First-principles data

Q: What does GGA-PBE give for L1₁-ordered CuPt(10-10) surface (film 5.5 angstroms in thickness)?
A: The mean nearest-neighbour distance is 2.591 Å, the slab thickness d between the centres of the outermost atoms is 4.588 Å and the minimum interatomic distance is 2.550 Å.

Task: estimate the HSE result for a neutral N monovacancy (V_N) in IrLiCs2C6N6 (space group Fm-3m) (supercell size: 32 atoms).
Answer: net spin magnetic moment per cell 1 μB and maximum local spin moment 0.446 μB

In the lab, SnO2 (P42/mnm) shows a volume of 11.91 Å³/atom (diffraction).
Q: What does rigid-ion Morse (force field) give for pyrite-type SnO2?
A: The cell volume per atom is 11.1 Å3/atom.

Q: What does HSE06@PBE give for CaBrCl (space group P2/m)?
A: The calculated energy band gap is 6.36 eV.

Task: estimate the r²SCAN result for a neutral H interstitial (H_i) in Al2Ga3BAsSb5 (space group P1) (supercell size: 24 atoms, reference: pure elements).
Answer: ΔE_f 0.34 eV

Q: What does GGA-PBEsol give for L12 Fe3Ge(111) surface (film 6.2 angstroms in thickness)?
A: The magnetic moment per atom is 1.65 Bohr magnetons per atom.

Task: estimate the GGA-PBE result for Ga2PdLi(110) surface (space group Fm-3m) (film 4.4 angstroms in thickness).
Answer: near-Fermi-level density of states (DOS, window half-width ≈ 0.2 eV) 0.348 states/eV per atom

Task: estimate the SCAN result for A15 AlNb3 (space group Pm-3n).
Answer: near-Fermi-level density of states (DOS, window half-width ≈ 0.4 eV) 1.208 states/eV per atom

Q: What does GGA-PBEsol give for perovskite CrYO3(001) surface (film 7.8 angstroms in thickness) (remark: not the ground state)?
A: The ionization energy is 3.85 eV.

Task: estimate the AM05 result for a neutral Cd monovacancy (V_Cd) (site 3 of 4) in Zn2Cd4SSe5 (space group P3m1) (supercell size: 36 atoms) (remark: doubtful: the moment doesn't fit the electron count, so bands are partly filled on this k-mesh).
Answer: net spin magnetic moment per cell 0.643 μB and maximum local spin moment 0.066 μB

Task: estimate the GGA-PBEsol result for ordered Si0.5Sn0.5 (space group Cm).
Answer: cell volume per atom 26.6 Å3/atom

Experimentally, Fe2O3 (R-3c) has a mean surface energy of 1.357 J/m².
Q: What does GGA-PBE give for Fe2O3(0001) surface (space group R-3c) (film 8.9 angstroms in thickness)?
A: The γ_surf is 1.05 J/m².

Q: What does GGA-PBEsol give for ordered W0.5Mo0.5O2 (space group Cmmm)?
A: The cell volume per atom is 10.9 Å3/atom.

Q: What does PBE+D3(BJ) give for Cu2As(001) surface (space group P4/nmm) (film 17.8 angstroms in thickness)?
A: The near-Fermi-level density of states (DOS, window half-width ≈ 0.2 eV) is 0.410 states/eV per atom.

Q: What does GGA-PBE give for the (100) surface of LiFeAs (space group P4/nmm) (5.7 Å film)?
A: The mean nearest-neighbour distance is 2.421 Å, the slab thickness d between the centres of the outermost atoms is 3.972 Å and the minimum interatomic distance is 2.305 Å.

Q: What does r²SCAN give for I substituting for Se (site 1 of 3) in a sheet of Sb2Se3 (16.7% I)?
A: The net spin magnetic moment per cell is 1 μB and the maximum local spin moment is 0.321 μB.

Q: What does r²SCAN give for a Sb substitutional on Si (Sb_Si) (site 4 of 5) in TiSiC2 (space group Cm) (x_Sb = 20%)?
A: The lattice parameter a is 26.64 Å, the b is 3.247 Å, the unit cell dimension c is 5.657 Å, the mean distance between the dopant and its 4 nearest neighbours is 2.103 Å and the change in cell volume per atom is 4.267 %.

Q: What does GGA-PBE give for β-Si3N4(0001) surface (film 4.4 angstroms in thickness)?
A: The ionization energy is 5.84 eV.

Task: estimate the GGA-PBEsol result for PtReS2Te2(110) surface (space group Imm2) (film 15.3 angstroms in thickness).
Answer: workfunction 5.03 eV

Q: What does GGA-PBE give for Al substituting for Si (site 1 of 8) in Ti7PtSi8 (space group Pm) (1 in 16)?
A: The near-Fermi-level density of states (DOS, window half-width ≈ 0.4 eV) is 0.582 states/eV per atom.

Experimentally, bulk Al3Zr (tetragonal, I4/mmm) has a band gap of 0 eV (a metal, no gap).
Q: What does r²SCAN give for D023 Al3Zr(100) surface (film 6.0 angstroms in thickness)?
A: The calculated energy band gap is 0.00 eV.

Q: What does PET-OMat-S (machine-learned potential) give for L10 PtPd?
A: The cell volume per atom is 15.4 Å3/atom.

Q: What does PET-MAD-S 1.6 (machine-learned potential) give for ordered Ti2CTe1.5Se0.5 (space group Amm2) (remark: doubtful: it includes the strain energy of another functional's geometry)?
A: The formation energy per atom is -0.68 eV atom⁻¹.

Q: What does LDA give for a Li substitutional on Zn (Li_Zn) (3-fold site) in ordered ZnSn0.5Ge0.5O3 (space group R3) (x_Li = 25%)?
A: The net spin magnetic moment per cell is 0.997 μB and the maximum local spin moment is 0.090 μB.

Task: estimate the LDA result for Pb2Si3C5 (space group C2).
Answer: calculated energy band gap 1.61 eV

Q: What does RPBE give for alpha-Ta?
A: The near-Fermi-level density of states (DOS, window half-width ≈ 0.2 eV) is 1.288 states/eV per atom and the ⟨v_F⟩ is 6.140 10⁵ m/s.

Q: What does PET-OMat-S (machine-learned potential) give for HfZr7C3N5 (space group Cm)?
A: The formation energy per atom is -1.53 eV atom⁻¹.

Q: What does r2SCAN+D3(BJ)-ATM give for a Ge substitutional on Al (Ge_Al) (site 2 of 4) in ordered AlSe0.75S0.25 (space group P3m1) (1 in every 16 substituted)?
A: The energy of substitution is 2.06 eV.

Q: What does MACE-MPA-0 (machine-learned potential) give for FeNi(11-20) surface (space group R-3m) (film 8.8 angstroms in thickness)?
A: The γ_surf is 2.50 J/m².

Q: What does RPBE give for MoTiN2(11-20) surface (space group P-6m2) (film 5.2 angstroms in thickness)?
A: The workfunction is 2.80 eV.

Task: estimate the GGA-PBE result for the (001) surface of ZrGeO4 (space group I41/a) (8.0 Å film).
Answer: calculated energy band gap 3.64 eV

Task: estimate the GGA-PBEsol result for ordered Cd0.5Zn0.5Te (space group Cm).
Answer: cell volume per atom 30.9 Å3/atom